{"compound": "LaHfNO2", "space_group": "I212121", "method": "r²SCAN", "lattice parameter a [angstrom]": 5.856, "unit cell dimension b [angstrom]": 5.864, "unit cell dimension c [angstrom]": 8.103, "theoretical density [g cm⁻³]": 8.675, "mean nearest-neighbor separation [angstrom]": 2.175, "shortest N–X distance (X in the first shell) [angstrom]": 2.069}
{"compound": "AuB3O6", "space_group": "C2, No. 5", "method": "GGA-PBE", "remark": "without LO-TO splitting", "top zone-centre optical mode [cm^-1]": 1470}
{"compound": "rock salt zirconium nitride", "method": "DFT-LDA", "B_0 [GPa]": 285, "expt.": "bulk modulus = 216 GPa (single crystal, from measured single-crystal elastic constants)"}
{"compound": "SiO2 (silica)", "space_group": "P6_222, No. 180", "system": "+0.5% uniaxial strain along [0001]", "method": "CHGNet 0.3.0 (machine-learned potential)", "ΔE vs. the undeformed cell [meV atom⁻¹]": 0.088, "tension-positive uniaxial stress [GPa]": 0.398}
{"compound": "TaTi", "space_group": "P4/mmm, No. 123", "method": "MACE-MPA-0 (machine-learned potential)", "volume per atom [A^3/atom]": 17.8}
{"compound": "Mo3S4Se4W", "space_group": "Cm, No. 8", "system": "+3% uniaxial strain along [001]", "method": "GFN1-xTB (tight binding)", "electron effective mass [m_e]": 0.86}
{"compound": "ordered Sc0.5In0.5N", "space_group": "P3m1, No. 156", "method": "PET-OMat-S (machine-learned potential)", "stiffness matrix element C44 [GPa]": 85.29}
{"compound": "As2Ga3P", "space_group": "Cm, No. 8", "system": "Cm order with 50% unlike pairs", "method": "GGA-PBE", "remark": "doubtful: it includes the strain energy of another functional's geometry", "configurational energy relative to the ordered Cm structure containing 44% unlike pairs [meV atom⁻¹]": -1.513}
{"compound": "AsB2Sb", "space_group": "P3m1, No. 156", "system": "-0.8% biaxial strain in the (0001) plane", "method": "GGA-PBE", "calculated band gap [eV]": 0.60}
{"compound": "rock salt rubidium bromide", "system": "-3% uniaxial strain along [001], other dimensions held", "method": "HSE06@PBE", "calculated minimum direct band gap [eV]": 5.495, "expt.": "unstrained RbBr (Fm-3m): band gap = 7.2 eV"}
{"compound": "Mo2SSe2Te", "space_group": "P3m1, No. 156", "method": "GGA-PBE", "calculated minimum direct band gap [eV]": 0.810}
{"compound": "WMoS2Se2", "space_group": "P-6m2", "system": "+1% biaxial strain in the (0001) plane, other dimensions held", "method": "GFN1-xTB (tight binding)", "calculated minimum direct band gap [eV]": 1.280, "expt.": "WMoS2Se2 (alloy, P63/mmc): optical gap = 1.74 eV (nanostructure, UV-Vis absorbance)"}